Calculated properties

Zr2Ta3Si4 (P21/c) was studied in PBEsol, where its lowest ω$_{opt}$(Γ) (< 0 if imaginary) equals 111.5 1/cm.

Within r2SCAN+rVV10, a substitutional vanadium impurity at the W site in Cr$_2$Hf$_2$WC$_5$ (#166) (1 out of 4) is found to have a mean density of states in a window of roughly ±0.4 eV centred on E$_F$ of 0.327 states/eV per atom, a spin polarization near the Fermi level of 36.10 %, a total spin magnetic moment of the cell of 16.59 Bohr magnetons and a highest spin moment of any atom of 2.203 Bohr magnetons.

A substitutional Nb impurity at the Ag site (NbAg) in α′-Ag$_3$In (1 out of 24) was studied in PBEsol, where its mean density of states in a window of roughly ±0.4 eV centred on E$_F$ equals 0.325 states/eV per atom.

Within r2SCAN+rVV10, Rh$_4$Ni (#87) is found to have a calculated band gap of 0.0 eV.

A neutral vacant Sn site (VSn) in Pb$_2$SnBr$_6$ (#166) (36-atom supercell, elemental reference states) was studied in SCAN+rVV10 (remark: doubtful: it includes the strain energy of another functional's geometry), where its E$_f$ equals 1.5 eV.

BeHg5Te6 (Cm) was studied in r2SCAN, where its minimum interatomic distance equals 2.490 Å.

The (010) surface of Al$_2$PN (#8) (film thickness 10.4 Å) was studied in r2SCAN, where its mean nearest-neighbour distance equals 1.974 Å, its distance between the top and bottom atomic planes of the slab equals 9.781 Å and its minimum interatomic distance equals 1.789 Å.

Within optB88-vdW, a (10$\bar{1}$0) thin film of Zr$_3$CoNi$_2$Al$_3$ (≈12-Å-thick layer, indices in the ordered crystal's lattice basis) is found to have a mean density of states in a window of roughly ±0.2 eV centred on E$_F$ of 0.816 states/eV per atom.

WSnS2Se2 (Cm) was studied in r2SCAN+SOC, where its mean density of states in a window of roughly ±0.2 eV centred on E$_F$ equals 0.319 states/eV per atom.

Within PBEsol, neutral interstitial Cu ($\mathrm{Cu_{i}}$) in YNiCuSi$_2$ (#119) (cell size N$_{atoms}$ = 25) is found to have a mean density of states in a window of roughly ±0.4 eV centred on E$_F$ of 0.378 states/eV per atom.

Within PBEsol, a (100) film of LaAg2Zn2 (about 8 Å thick (on the ordered crystal's own axes), with Au for the outermost Ag) is found to have a calculated band gap of 0.0 eV.

The (001) surface of Y$_6$Ru$_5$Ag (#71) (film thickness 14.3 Å) was studied in r2SCAN+D3(BJ)+SOC, where its calculated band gap equals 0.0 eV.

Within r2SCAN, TiAlMo$_{12}$ (#10) is found to have an average distance d$_{avg}$ from Ti to the 8 nearest atoms of 2.737 Å and an average distance d$_{avg}$ from Al to the 8 nearest atoms of 2.758 Å.

A neutral Br vacancy (next to 1 In and 5 K) in K3InBr4 (I4/mmm) (32-atom cell) was studied in r2SCAN+D3(BJ)-ATM, where its calculated widest gap in the density of states around E$_F$ equals 1.592 eV and its calculated occupied-unoccupied gap equals 0.935 eV.

Within PBEsol, Sc2Pt2In (P4/mbm) is found to have a C$_{44}$ of 51.84 GPa, an isotropic Poisson ratio (VRH) of 0.345, a polycrystalline P-wave velocity of 4.195 km s⁻¹, a polycrystalline shear wave velocity of 2.043 km s⁻¹ and a Debye temperature (elastic) of 257.9 K.

Within PET-OMAD-S (machine-learned potential), a neutral vacant Hf site ($\mathrm{Va_{Hf}}$) in Hf$_2$Nb$_2$VC$_5$ (#166) (40-atom supercell, elemental reference states) is found to have an E$_f$ of 7.9 eV.

Hf4GeC2Bi (P-6m2) was studied in PET-OMAD-S (machine-learned potential), where its formation energy per atom equals -0.8 eV atom⁻¹.

The (110) surface of CsAlSe$_2$ (#40) (film thickness 8.3 Å) was studied in PET-MAD-S 1.6+D3(BJ) (machine-learned potential), where its surface energy per unit area equals 0.5 J/m2.

Within HSE06, a substitutional H impurity at the F site (HF) (4-fold site) in Na$_2$ScAgF$_6$ (#146) (1 out of 24) is found to have a substitution energy of 4.3 eV.

A neutral vacant Se site (VSe) (site 2 of 4) in Ta$_2$WMoSe$_8$ (#187) (cell size N$_{atoms}$ = 36) was studied in r2SCAN-L, where its mean density of states in a window of roughly ±0.4 eV centred on E$_F$ equals 0.406 states/eV per atom.

Ag3VF8 (C222) was studied in PBEsol, where its lattice constant a equals 5.614 Å, its cell length b equals 10.79 Å and its cell parameter along the c axis equals 7.092 Å.

The (101) surface of Ba$_2$CaCu$_2$ZnO$_6$ (#123) (film thickness 3.7 Å) was studied in HSE12s, where its mean density of states in a window of roughly ±0.2 eV centred on E$_F$ equals 0.268 states/eV per atom.

Within r2SCAN, the (010) surface of IrPtGe2 (P21/m) (3.7 Å film) is found to have a mean density of states in a window of roughly ±0.2 eV centred on E$_F$ of 0.602 states/eV per atom.

Re substituting for Co in L12 TaCo3 (Pm-3m) (1 in 24) was studied in PBEsol, where its lattice constant a equals 3.607 Å, its doped-site bond distance d$_{avg}$, averaged over the 12 nearest neighbours equals 2.589 Å and its change in cell volume per atom equals 1.633 %.

A substitutional P impurity at the Sb site (PSb) in a sheet of BiSbSeTe$_2$ (1 out of 7) was studied in r2SCAN, where its calculated widest gap in the density of states around E$_F$ equals 0.896 eV and its calculated occupied-unoccupied gap equals 0.896 eV.

The (100) surface of In$_5$PAs$_2$Sb$_2$ (#44) (film thickness 8.8 Å) was studied in HSE06, where its ionization potential (IP) equals 5.2 eV.

Within MS-B86bl, a neutral Pt vacancy (site 1 of 3) in Ca2Pt4AuSn3 (P-4m2) (30-atom cell) is found to have a mean density of states in a window of roughly ±0.4 eV centred on E$_F$ of 0.451 states/eV per atom.

IrCo$_4$Ag$_3$ (#156) was studied in PBEsol, where its C$_{13}$ equals 109.0 GPa, its C$_{33}$ equals 291.1 GPa, its C$_{44}$ equals 38.06 GPa, its highest spin moment of any atom equals 1.743 Bohr magnetons, its isotropic Poisson ratio (VRH) equals 0.346 and its polycrystalline P-wave velocity equals 4.835 km s⁻¹.

TlCdBr$_3$ (#62) was studied in PET-OMAD-S (machine-learned potential), where its atomic volume equals 29 Å³ per atom. When TlCdBr3 (Pnma) is measured, the volume is 29.86 Å³/atom (diffraction).

BaS$_3$ (#41) was studied in PBEsol, where its atomic volume equals 27 Å³ per atom. When BaS3 (P21212) is measured, the volume is 24.16 Å³/atom (diffraction).

Within HSE06, the (001) surface of orthorhombic YFeO$_3$ (#62) (film thickness 5.1 Å) (remark: doubtful: the run may have ended in a false, metastable or unconverged electronic or spin state) is found to have a highest spin moment of any atom of 2.643 Bohr magnetons.

Within r2SCAN, a neutral S vacancy (VS) (site 4 of 4) in triclinic Ag2SbAlS4 (P1) (32-atom cell, from the pure elements) (remark: doubtful: it includes the strain energy of another functional's geometry) is found to have an E$_f$ of 1.4 eV.